Simulation summary

formula, space group, system, method, remark, result, measured
α-cristobalite SiO2(101) with 4.9 Q3 silanols per nm², -, "etch step (*CH2)(*O)2SiF + CH3F(g) → (*O)2SiF2 + *CH2(CH3) (CH3F breaking the Si-C back bond; CH2 in place of one of the site's O neighbours), lateral cell area of 1.63 nm²", HSE06-D3(BJ)//r2SCAN+rVV10, not checked against measurements; the product probably lies well above its usual form, reaction energy (from the separated reactants to the product) -0.91 eV, -
N on O's site in amorphous In-Zn oxide (In:Zn = 5:1), -, "at an O site originally bonded to Zn at 2.07 Å, In at 2.16 Å, In at 2.19 Å, In at 2.33 Å", HSE06 hybrid DFT, "a learned potential made the glass; not checked against measurements, and a related check on crystals missed; a single hole may be bound too weakly; one site in one model; includes a lasting rearrangement of the glass", transition level below conduction band (+1/0) -0.06 eV; transition level above valence band (+1/0) 1.97 eV, -
surface step C2H5* + O* → C2H4* + OH* on the (111) face of molybdenum, -, -, harmonic transition-state theory on rev-vdW-DF2, this method missed its lab check on barriers, "log10 of the forward rate constant in s⁻¹ (200 °C, per site at unit coverages) 3.5; log10 of the forward rate constant in s⁻¹ (300 °C, per site at unit coverages) 5.1; log10 of the forward rate constant in s⁻¹ (400 °C, per site at unit coverages) 6.3; log10 of the backward rate constant in s⁻¹ (300 °C, per site at unit coverages) 7.3", -
"Zn and Si co-doped wurtzite GaN (16.7% and 16.7% of cation sites, respectively)", -, "fully relaxed, single Ga32Zn8Si8N48 SQS", r2SCAN meta-GGA, the same calculation in r2SCAN+rVV10 missed its lab check, optical permittivity perpendicular to c 5.29; optical permittivity along c 5.46, -
isolated system of one neutral potassium atom and one neutral lanthanum atom, -, "lowest-lying state found, central collision (b = 0), energy in the centre-of-mass frame", scalar-relativistic Hartree-Fock, not checked against measurements, distance of closest approach (at 1000 eV) 0.606 Å; distance of closest approach (at 3000 eV) 0.417 Å, -
an adlayer of Me-amd on Ru(10-15), -, "1.35 nm² cell, Me-amd: N,N'-dimethylacetamidinate", r2SCAN+rVV10//rev-vdW-DF2, "not checked against measurements; at best metastable in rev-vdW-DF2; a forced packing, past saturation", "mean formation energy per adsorbate (5.9 per nm², against CH4(g), NH3(g) and H2(g)) 5.46 eV", -
gas-phase ligand exchange Pt(MeCp)(CH3)3 + AlCl3 → Pt(CH3)3Cl + Al(MeCp)Cl2, -, -, ωB97X-D3(BJ), -, "transition-state entropy at 298 K and 1 bar (relative to the separated reactants, singlet path, step 1 of 2) -199.7 J/(mol K); zero-point contribution to the transition-state enthalpy (relative to the separated reactants, singlet path, step 1 of 2) 4.6 kJ/mol", -
isolated system of one neutral magnesium atom and one neutral calcium atom, -, "zero of energy at infinitely separated atoms, lowest electronic state obtained", scalar-relativistic r2SCAN, not checked against measurements, interaction energy (2.6 Å apart) 0.884 eV; interaction energy (2.8 Å apart) 0.566 eV; interaction energy (3 Å apart) 0.207 eV; interaction energy (3.25 Å apart) -0.042 eV; interaction energy (3.5 Å apart) -0.152 eV, -
nitrided SiO2 layer on (110)-oriented Si, -, "Si atom (bonded to 3 Si at 2.34 to 2.37 Å; 0.0 Å from the defect's centre; 0.4 Å into the Si from the interface) at a Si dangling bond (backed by three Si, a centre of the Pb family) (charge -1; 0.4 Å into the Si from the interface) in a stack", HSE06 ΔSCF, atoms' shifts narrowly missed their lab check; one small model of the interface; the frozen core made Si's shifts 12% too large in test molecules, core-level Si 2p binding-energy shift (relative to the mean line inside the Si without the defect) -1.60 eV, -
SiO2 on polar 4H-SiC surfaces, -, added C atom (bonded to 1 C at 1.42 Å and 3 Si at 1.80 to 1.94 Å; 3.1 Å into the 4H-SiC from the interface at the Si face (0001) of 4H-SiC) at interstitial C (charge -1; spin moment 1 μB; 3.1 Å into the 4H-SiC from the interface at the Si face (0001) of 4H-SiC) in a stack, HSE06 hybrid DFT, one small model of the interface, intrinsic-atomic-orbital (IAO) charge of C (ground state) -0.87 e, -
N-for-O substitution in amorphous In-Zn oxide with 1 In to every 5 Zn, -, "relative to half a molecule each of N2 and O2, electron chemical potential at the CBM, O site with original nearest neighbours Zn at 2.00, 2.11 Å and In at 2.15, 2.21 Å", DD-PBE0, "a learned potential made the glass; not checked against measurements, and a related check on crystals missed; one site in one model", formation energy (charge +1) 5.31 eV; formation energy (charge -1) 3.93 eV, -
SiCl2I2_ads → SiClI2_ads + Cl_ads on silicon-terminated Mo3Si(110), -, -, harmonic transition-state theory on rev-vdW-DF2, "this method missed its lab check on barriers; the barrier may be too low, as DFT didn't follow the whole path", "log10 of the forward rate constant in s⁻¹ (200 °C) 8.4; log10 of the forward rate constant in s⁻¹ (300 °C) 9.1; log10 of the forward rate constant in s⁻¹ (400 °C) 9.6; log10 of the backward rate constant in s⁻¹ (300 °C, per site at unit coverages) 5.3; log10 of the reaction probability per collision from the gas (300 °C) 0.0", -
ferroelectric LiNbO3, -, F on the O site (FO), r2SCAN with HSE06 band edges + a polaron self-interaction correction, the host's gap is unsure; this method missed its lab check, transition level above valence band (+1/0) 4.33 eV; transition level below conduction band (+1/0) 0.70 eV, -
TiB2, P6/mmm, "H interstitial defect (H_i), energetically preferred site, H with 1 B and 3 Ti neighbors, referenced to H2 gas", r2SCAN meta-GGA, not checked against measurements, solution energy (without zero-point energy) 1.54 eV; solution energy (with zero-point energy) 1.65 eV, -
Al(N(CH3)2)Cl fragment adsorbed on the (110) surface of IrAl terminated by both aluminum and iridium, -, -, optB88-vdW//rev-vdW-DF2, the same calculation in rev-vdW-DF2 missed its lab check, "formation energy (against Al(s), CH4(g), NH3(g), HCl(g) and H2(g)) -2.35 eV", -
C, Fd-3m, "vanadium interstitial defect, minimum-energy geometry along the jump path", HSE06 hybrid DFT, a rival form or path lies close; the same calculation in r2SCAN missed its lab check, lowest principal value of the elastic dipole (positive if it expands the crystal) (charge 0) 20.5 eV; middle principal value of the elastic dipole (positive if it expands the crystal) (charge 0) 46.4 eV; highest principal value of the elastic dipole (positive if it expands the crystal) (charge 0) 96.0 eV, -
a-InGaZnO4 obtained at a quenching rate of 3 K ps⁻¹, -, "O atom (bonded to 2 In and 1 Zn; 3.05 Å from the defect) at an O vacancy (charge 0; the missing O was bonded to 2 In and 1 Ga; nearest metals Ga at 1.5 Å, In at 1.8 Å, In at 2.4 Å, Zn at 3.2 Å and Zn at 3.2 Å)", LAK on r2SCAN geometries, such values missed their lab check; a learned potential made the glass, quadrupole coupling C_Q of ¹⁷O 5.28 MHz, -
4H-SiC, -, "Se on the C site (SeC), at a hexagonal (h) C lattice site, total spin moment 1 μB in the +1 charge state and 0 μB in the 0 charge state", HSE06 hybrid DFT, such energies were too low in their lab check, vertical emission energy if radiative (electron capture at charge +1) 0.07 eV; vertical photoionization energy (electron release from charge 0) 0.93 eV; vertical emission energy if radiative (hole capture at charge 0) 2.21 eV; vertical photoionization energy (hole release from charge +1) 3.08 eV, -
the gas-phase reaction SiH2F2 → SiHF2 + H, -, -, r2SCAN+rVV10//PBE0-D3(BJ), not checked against measurements, reaction enthalpy at 298 K 381.9 kJ/mol, -
the gas-phase dissociation Si(NMe2)3⁻ → Si(NMe2)2 + NMe2⁻, -, -, ωB97M-V//ωB97X-D3(BJ), not checked against measurements, dissociation energy at 0 K 2.54 eV, -
a-In–Ga–Zn–O with cation ratio In:Ga:Zn = 1:1:2, -, "O atom (bonded to 1 Ga and 3 Zn; 2.84 Å from the defect) at an O vacancy holding one H (charge -1; as H on metal; the missing O was bonded to 1 In and 2 Zn; nearest metals Zn at 1.6 Å, Zn at 1.9 Å, In at 2.0 Å, Zn at 3.0 Å and Zn at 3.1 Å)", LAK on r2SCAN geometries, "such values missed their lab check; a learned potential made the glass; it may ionize in a larger cell; metals trap two of the electrons, and in HSE06 such forms are almost never as stable as charge +1; the sign means little, as η is near 1", quadrupole coupling C_Q of ¹⁷O 1.98 MHz, -
the reactant complex of the gas-phase abstraction MoHCp(CO)3 + H → MoCp(CO)3 + H2, -, doublet, ωB97M-V//ωB97X-D3(BJ), not checked against measurements, enthalpy at 298 K relative to the separated reactants 0.7 kJ/mol, -
β-Si3N4(0001) functionalized with 6.0 NH2 and 6.0 NH per square nanometer, -, "reaction N-H* + SiH2(NHtBu)2 → N-SiH(NHtBu)2* + H2 (first ligand exchange), periodic cell with a 1.50 nm² cross section", transition-state theory on r2SCAN+rVV10, this method missed its lab check on barriers; a higher saddle may lie on the way, "log10 of the rate constant of crossing the barrier in s⁻¹ (from the adsorbed state, 100 °C) -4.4; log10 of the rate constant of crossing the barrier in s⁻¹ (from the adsorbed state, 200 °C) -0.9; log10 of the rate constant of crossing the barrier in s⁻¹ (from the adsorbed state, 300 °C) 1.3; log10 of the rate constant of crossing the barrier in s⁻¹ (from the adsorbed state, 400 °C) 2.9", -
antipolar orthorhombic (Pbca) HfO2 with Te on 12.5% of the cation sites, -, "stress-free, one quasi-random Hf28Te4O64 cell", r2SCAN meta-GGA, not checked against measurements, shortest edge of the pseudocubic cell 5.054 Å; middle edge of the pseudocubic cell 5.097 Å; longest edge of the pseudocubic cell 5.271 Å, -
lone platinum atom on a free-standing one-layer InSe membrane with one missing Se atom in the top face, -, -, RPBE on r2SCAN+rVV10 geometries, "not checked against measurements; a trap on the path costs more to leave; from below, a trap on the path costs more to leave", barrier to pass through the sheet from where it lands (from above) 2.07 eV; barrier to pass through the sheet from where it lands (from below) 0.61 eV, -
a Si vacancy near the interface of pseudomorphic Si0.75Ge0.25 on Si(001), -, "0.7 Å into the Si0.75Ge0.25 from interface 1, at a site bonded to 1 Ge + 3 Si", HISS, one site in one model; the same calculation in HSE06 missed its lab check, transition level above valence band of Si0.75Ge0.25 (+1/0) 0.13 eV; transition level above valence band of Si0.75Ge0.25 (0/-1) 0.63 eV; transition level above valence band of Si0.75Ge0.25 (-1/-2) 1.01 eV, -
the gas-phase dissociation GaH(OH) → GaH + OH, -, -, ωB97M-V//ωB97X-D3(BJ), not checked against measurements, bond dissociation energy at 0 K 2.85 eV, -
antiparallel ZrSe2 homobilayer switching from AbC AcB to AbC BaC stacking by interlayer sliding, -, "biaxially strained by -2%, stacking written from the bottom layer up, anion sites capitalized", rev-vdW-DF2, "not checked against measurements; rough, as the gap is nearly or fully closed; sensitive to the choice of valence shells", interlayer binding energy 19.97 meV/Å²; sliding barrier 12.68 meV per unit cell; sliding barrier per area 1.073 meV/Å²; peak interlayer shear stress 252 MPa, -
isolated system of one neutral manganese atom and one neutral cobalt atom, -, lowest-energy spin-unrestricted solution found, scalar-relativistic MP2, "less sure, as one determinant describes the pair poorly; unlike r2SCAN's", net number of unpaired spins (1.4 Å apart) 0.00; net number of unpaired spins (1.5 Å apart) 2; net number of unpaired spins (1.6 Å apart) 2; net number of unpaired spins (1.8 Å apart) 4, -
polar orthorhombic Hf0.5Zr0.5O2 (space group 29) with cation-site Y at 6.25% and compensating O vacancies on 1.56% of the O sublattice, -, "Hf15Zr15Y2O63 SQS supercell, one configuration, matched to the polar phase's (001) plane at +3% biaxial strain, own lowest-energy orientation", r2SCAN+rVV10, not checked against measurements, energy relative to the polar Pca21 film -25.0 meV per formula unit, -
gas-phase abstraction from GeCl2 by atomic hydrogen to form GeCl and HCl, -, -, PW6B95-D3(BJ)//ωB97X-D3(BJ), the same calculation in ωB97M-V missed its lab check on activation energies, "activation enthalpy at 298 K (from separated reactants, doublet path) -17.9 kJ/mol", -
D023 HfAl3, I4/mmm, -, optB88-vdW//rev-vdW-DF2, -, energy of formation -0.4 eV/atom, "formation enthalpy -148 kJ/mol (powder, 300 K, high-temperature direct drop calorimetry)"